At the DFT-PBEsol level, Co3Mo3Nb (space group P-6m2, No. 187) (-0.75% uniaxial deformation along [11-20]) shows a density of states within about 0.2 eV of the Fermi level of 0.972 states/eV per atom, an energy relative to the unstrained cell of 0.730 meV/atom and a uniaxial stress, positive in tension of -2.566 GPa.
At the DFT-HSE06 level, Ca3OSi (space group Pnma, No. 62) (-1.5% uniaxial deformation along [100]) shows a longest distance from Si to its first shell of neighbours of 3.596 Å and a mean transverse strain of 0.253 %.
According to DFT-r2SCAN, Au2InPu2 (space group P4/mbm, No. 127) (remark: not the ground state) has a formation energy of -0.68 eV/atom.
According to DFT-HSE06, Zn4O3S (space group I-42m) (+1.6% uniaxial strain along [110], other dimensions held) has a calculated band gap of 2.25 eV.
According to DFT-PBEsol, AlGaK4Li2P4 (space group I222, No. 23) has a volume of 22.6 Å³/atom.
At the MGGAC level, AgAu3In3Sb2 (space group I-4m2, No. 119) (-3% isotropic strain within the (110) plane) shows a density of states within about 0.2 eV of the Fermi level of 0.276 states/eV per atom.
At the DFT-PBEsol level, As2La (space group Cmmm, No. 65) shows a volume of 23.5 Å³/atom. In the lab, As2La (Cc) shows a volume of 24.90 Å³/atom (295 K, diffraction).
At the DFT-HSE06 level, Cu3Ti2 (space group P4/nmm, No. 129) (+3.6% biaxial strain in (001), no Poisson relaxation) shows a magnetic moment of 0.10 μB/atom.
At the evGW0@r²SCAN level, Au3C6CsK2 (space group C2/m, No. 12) shows a calculated smallest direct gap of 4.043 eV.
According to DFT-PBEsol, ScGeNO2 (space group Imma) (on the lattice of ScTiNO2) has a hole mass (harmonic mean over directions) of 0.632 m_e and a median energy of the optical transitions of 5.359 eV.
At the rev-vdW-DF2 level, Bi4SSeTe4 (space group Pm, No. 6) shows an electron effective mass of 0.22 m_e.
At the DFT-HSE06 level, Ga2Al3PAs4 (space group Imm2) shows a calculated band gap of 2.08 eV.